With DFT-PBEsol, we obtain for a (11-20)-oriented surface of Ag5Al3 (R3m, no. 160) (film thickness 5.8 Å) a density of states within about 0.2 eV of the Fermi level of 0.293 states/eV per atom. Calculations on Cl_S in WMo3S2Se6 (P-6m2, no. 187) (1-in-6 replacement) with rev-vdW-DF2 yield a lattice constant a of 3.270 Å, a lattice constant c of 25.73 Å, a mean distance from the doped site to its 3 nearest neighbours of 2.529 Å and a change in volume per atom of 0.007 %. Calculations on BaHfS3 (Cmcm, no. 63) with PET-OMAD-S (machine-learned potential) yield a bulk modulus of 58 GPa. With r2SCAN+D3(BJ), we obtain for Al_Cu in CuCNS (P63mc, no. 186) (1-in-18 replacement) a net spin moment of the cell of 2 μB and a largest spin moment on one atom of 0.067 μB. Calculations on a (110)-oriented surface of BaYNO (Pca21, no. 29) (film thickness 10.9 Å) with DFT-HSE06 yield a calculated band gap of 1.78 eV. With DFT-PBEsol, we obtain for a (110)-oriented surface of Ir3Ni (P4/mmm, no. 123) (film thickness 3.8 Å) a work function of 5.63 eV. Calculations on Bi_Pr in KPrS2 (R-3m, no. 166) (1-in-7 replacement) with r2SCAN+SOC (remark: doubtful: the cells may be in different spin or electronic states, so their differences needn't come from the stated change) yield a density of states within about 0.4 eV of the Fermi level of 0.154 states/eV per atom. Calculations on a (001)-oriented surface of CoPTe (P21/c, no. 14) (film thickness 11.5 Å) with DFT-PBEsol yield a work function of 4.72 eV. With r2SCAN+D4, we obtain for a (100)-oriented surface of In3B2PAs4 (Imm2, no. 44) (film thickness 7.6 Å) (remark: doubtful: it includes the strain energy of another functional's geometry) a surface energy of 0.53 J/m². With HSE06+D3, we obtain for a two-dimensional crystal of Pt3PdS8 (R-3m, no. 166) (1L) a calculated band gap of 2.03 eV. Calculations on Ca3Cu4Ga4 (I-43m) with DFT (LDA) yield a calculated band gap of 0.00 eV. Calculations on a (100)-oriented surface of Bf-TiB (film thickness 8.1 Å) with DFT-HSE06 yield a work function of 3.82 eV. Calculations on MgHg2Te3 (Cc, no. 9) with DFT-r2SCAN yield a lattice constant a of 7.999 Å, a lattice constant b of 13.85 Å and a lattice constant c of 8.022 Å. Calculations on neutral Pd_Ga (next to 3 Ga and 2 Pd) in BaPdGa6 (P4/mmm, no. 123) (32-atom supercell) with DFT-r2SCAN yield a mean outward shift of the defect site's first shell of neighbours of -0.001 Å and a largest shift of a host atom of 0.126 Å. Calculations on Pb_In in InGaAlN3 (P63mc, no. 186) (1-in-8 replacement) with r2SCAN+rVV10 yield a calculated widest gap near the Fermi level of 0.736 eV and a calculated gap between filled and empty levels of 0.000 eV. With LMBJ, we obtain for As_Ta (site 2 of 2) in triclinic BiTaO4 (25% As-doped) a calculated widest gap near the Fermi level of 4.125 eV and a calculated gap between filled and empty levels of 4.125 eV. When undoped BiTaO4 (P-1) is measured, the band gap is 3.06 eV (powder, UV-vis diffuse reflectance).